First-principles data

## Ru7Ni3 in C2/m
GGA-PBEsol results
cell volume per atom: 12.6 Å3/atom

## triclinic C10H14N4O3 in P-1, triclinic
HSE06+D3(BJ) results
cell volume per atom: 9.4 Å3/atom
measured: volume 9.83 Å³/atom (298 K, diffraction)

## orthorhombic PbO2 in Pnma, orthorhombic
GGA-PBEsol results
cell volume per atom: 13.4 Å3/atom
measured: PbO2 (P42/mnm): volume 13.87 Å³/atom (diffraction)

## tetragonal Ir4MnLa2As3 in P-4m2, tetragonal
GGA-PBEsol results
remark: not the ground state
cell volume per atom: 17.9 Å3/atom

## rhombohedral Hg3Mg4S6Se in R3m, rhombohedral
GGA-PBEsol results
cell volume per atom: 24.3 Å3/atom

## 3R-CuYO2
HSE results
cell volume per atom: 15.3 Å3/atom

## KSeO4 in P-1, +0.75% uniaxial strain along [100]
PET-MAD-S 1.6 (machine-learned potential) results
cell volume per atom: 17.0 Å3/atom

## TaNi3 in Pmmn, -0.5% biaxial strain in the (001) plane
PET-OMAD-S (machine-learned potential) results
cell volume per atom: 11.8 Å3/atom
measured: unstrained TaNi3 (Pmmn): volume 12.34 Å³/atom (diffraction)

## Ba3GeO in Pm-3m
rSCAN results
cell volume per atom: 31.4 Å3/atom

## tetragonal Sc2TeS in P4/mmm, tetragonal
LDA results
cell volume per atom: 20.3 Å3/atom

## SnCd3SeTe3 in R3m
GGA-PBEsol results
cell volume per atom: 35.0 Å3/atom

## rhombohedral Hg2Cd3SSe4 in R3m, rhombohedral
MS-PBEl results
cell volume per atom: 28.9 Å3/atom

## hexagonal ZnTe in P6422, hexagonal, at 2 GPa
r²SCAN results
cell volume per atom: 25.0 Å3/atom
measured: ZnTe (F-43m) at ambient pressure: volume 28.22 Å³/atom (diffraction)

## trigonal Al5Ni4Cu in P3m1, trigonal, at 2 GPa
GGA-PBEsol results
cell volume per atom: 12.5 Å3/atom

## monoclinic Ga2HfF8 in C2/m, monoclinic
r²SCAN results
cell volume per atom: 13.9 Å3/atom

## tetragonal Mo8Ta in I4/mmm, tetragonal, at 6 GPa
r²SCAN results
cell volume per atom: 15.6 Å3/atom

## cubic SnCuAu2 in Fm-3m, cubic
WC results
cell volume per atom: 17.3 Å3/atom

## tetragonal Ca2TeSe in P4/mmm, tetragonal
GGA-PBEsol results
cell volume per atom: 26.2 Å3/atom

## tetragonal CdGaFe6 in P4/mmm, tetragonal
GGA-PBEsol results
cell volume per atom: 12.4 Å3/atom

## orthorhombic NiCo3Lu2Si4 in Ibam, orthorhombic, Ibam order with 50% unlike pairs
PET-OMat-S (machine-learned potential) results
cell volume per atom: 14.3 Å3/atom

## orthorhombic Al3NiLuLa2Ge2 in Amm2, orthorhombic, +3% uniaxial strain along [010]
r²SCAN results
cell volume per atom: 21.2 Å3/atom

## monoclinic NiPdSi2 in P21/m, monoclinic, at 6 GPa
HSE results
cell volume per atom: 12.8 Å3/atom

## hexagonal NbCo6Si4 in P-6m2, hexagonal
GGA-PBEsol results
cell volume per atom: 11.4 Å3/atom

## V2MoSn in Ama2, +1.5% biaxial strain in the (010) plane
PET-OMat-S (machine-learned potential) results
cell volume per atom: 15.9 Å3/atom